{"compound": "Sr3Sc2O6", "space_group": "R-3c", "method": "G0W0 from r²SCAN", "calculated band gap by G0W0 [eV]": 6.06}
{"compound": "InB3O6", "space_group": "R3", "method": "HSE06", "calculated least direct gap [eV]": 3.88}
{"compound": "Ni4InSb", "space_group": "P-6m2", "method": "r²SCAN", "bulk modulus [GPa]": 162}
{"compound": "CsMo3Cl7(11-22) surface", "space_group": "P-31c", "method": "r²SCAN+U+rVV10", "surface energy [J/m2]": 0.23}
{"compound": "wurtzite carborundum", "system": "Cr(Si)", "method": "r²SCAN, against HSE06's band edges", "defect's donor level, below the conduction-band bottom [eV]": 2.74, "defect's acceptor level, above the valence-band top [eV]": 2.63, "defect's deepest level, from the nearer band edge [eV]": 0.53}
{"compound": "Zn4SeS3", "space_group": "R3m", "system": "neutral Se vacancy", "method": "HSE06", "change of the net moment by a vacancy [μB]": 0.00}
{"compound": "LiGdCu4", "space_group": "F-43m", "system": "pH: 7", "method": "a Pourbaix diagram (r²SCAN, with tabulated energies of ions and oxides)", "driving force to decompose in water at pH 7 and 0 V [eV per atom]": 1.34, "share of its atoms other than O and H that dissolve or leave as gas at pH 7 and 0 V [%]": 33, "volume of the solids with oxygen that it turns into at pH 7 and 0 V, over its own": 0.0}
{"compound": "ErTl2", "space_group": "Cmmm", "method": "r²SCAN", "density [g/cm³]": 12.26, "energy above competing phases [meV/atom]": -1, "states at Fermi level [per eV per atom]": 0.46}
{"compound": "Hf2Ta3B6(010) surface", "space_group": "Cmmm", "system": "slab: large", "method": "r²SCAN", "adsorption energy of H by r2SCAN [eV]": -1.10}
{"compound": "Zr6Co2N", "space_group": "P21/c", "method": "r²SCAN", "bulk modulus [GPa]": 131}
{"compound": "2H-tungsten(IV) selenide", "system": "V(W)", "method": "the study of a defect in HSE06 (with r²SCAN+rVV10's lattice and size correction)", "defect's acceptor level by HSE06, above the valence-band top [eV]": 0.52, "defect's deepest level by HSE06, from the nearer band edge [eV]": 0.52}
{"compound": "Al2SbAs", "space_group": "I-42d", "method": "a search for surface states (r²SCAN+rVV10)", "remark": "may differ on a face or cut of like energy", "calculated reach of empty surface states into the gap [eV]": 0.46, "calculated reach of filled surface states into the gap [eV]": 0.00, "calculated part of the gap that surface states fill [eV]": 0.46}
{"compound": "C49 titanium disilicide", "expt.": "density 3.85 g/cm³ (C49, X-ray)", "method": "r²SCAN", "density [g/cm³]": 4.07, "energy above competing phases [meV/atom]": -14, "cohesive energy [eV/atom]": 5.21, "states at Fermi level [per eV per atom]": 0.24}
{"compound": "defect chalcopyrite HgIn2Te4", "expt.": "band gap 0.86 eV (defect chalcopyrite (uncertain), 298 K)", "method": "G0W0 with the Wannier-Mott model (from r²SCAN)", "remark": "with the binding by the Wannier-Mott model", "calculated optical gap by G0W0 and the Bethe-Salpeter equation [eV]": 1.42, "energy of the lowest direct exciton by G0W0 and the Bethe-Salpeter equation [eV]": 1.42}
{"compound": "VRh18Zn10B8", "space_group": "P4/mbm", "method": "r²SCAN", "volume [Å³/atom]": 12.1}
{"compound": "Sr6Ca2Co5Fe3O24", "space_group": "P2", "method": "r²SCAN", "density [g/cm³]": 5.51, "energy above competing phases [meV/atom]": 57, "cohesive energy [eV/atom]": 5.09, "states at Fermi level [per eV per atom]": 0.13}
{"compound": "Mg8Hg3OsS12(101) surface", "space_group": "P1", "method": "r²SCAN", "remark": "perhaps lowered by a distortion", "surface energy [J/m2]": 0.54}
{"compound": "zinc-blende ZnS", "space_group": "F-43m", "method": "the study of doping limits (r²SCAN, against HSE06's band edges)", "n-type doping limit below the conduction-band bottom [eV]": 0.11, "p-type doping limit above the valence-band top [eV]": -0.36}
{"compound": "tetragonal Nb4N3", "system": "B(i)", "method": "r²SCAN", "remark": "sensitive to the k-mesh", "binding energy of one added B atom [eV]": 0.70}
{"compound": "Ni2Sn", "space_group": "P63/mmc", "method": "r²SCAN", "shear modulus [GPa]": 44, "Young's modulus [GPa]": 121}
{"compound": "HfGeTe3", "space_group": "Pnma", "method": "r²SCAN", "magnetic moment [μB/atom]": 0.00}
{"compound": "Ti3Ru", "space_group": "Immm", "method": "LDA", "bulk modulus [GPa]": 168}
{"compound": "NiGe2 (nickel digermanide)", "space_group": "Cmce", "method": "r²SCAN", "resistivity times mean free path [10⁻¹⁶ Ω m²]": 12.9, "resistivity times mean free path, along the best axis [10⁻¹⁶ Ω m²]": 10.5, "resistivity times mean free path, along the worst axis [10⁻¹⁶ Ω m²]": 22.2, "spin polarisation of the current, negative for the minority spin [%]": 0.00}
{"compound": "TaNbO4", "space_group": "I41", "method": "r²SCAN", "calculated band gap [eV]": 0.77}
{"compound": "Mg4CdSe5", "space_group": "R3m", "method": "r²SCAN+rVV10", "bulk modulus [GPa]": 51}
{"compound": "Er5Si3(0001) surface", "space_group": "P63/mcm", "method": "r²SCAN", "surface energy [J/m2]": 1.29}
{"compound": "NiCu2Zn(111) surface", "space_group": "P4/mmm", "method": "the study of adsorption in HSE06 (starting from r²SCAN's structures)", "adsorption energy of H by HSE06 [eV]": -0.72}
{"compound": "Zr6As2O", "space_group": "C2/m", "method": "GGA-PBEsol", "magnetic moment [μB/atom]": 0.00}
{"compound": "Au5InSi", "space_group": "P4/mmm", "method": "r²SCAN", "shear modulus [GPa]": 26, "Young's modulus [GPa]": 72}
{"compound": "Sr24Hf6O35S(120) surface", "space_group": "P1", "method": "r²SCAN", "surface energy [J/m2]": 0.81}
{"compound": "Pd2Se3", "space_group": "Pmmn", "method": "HSE06", "calculated band gap [eV]": 0.89}
{"compound": "Mn2Pd3Sn", "space_group": "C2/m", "method": "r²SCAN", "formation energy [eV/atom]": -0.51}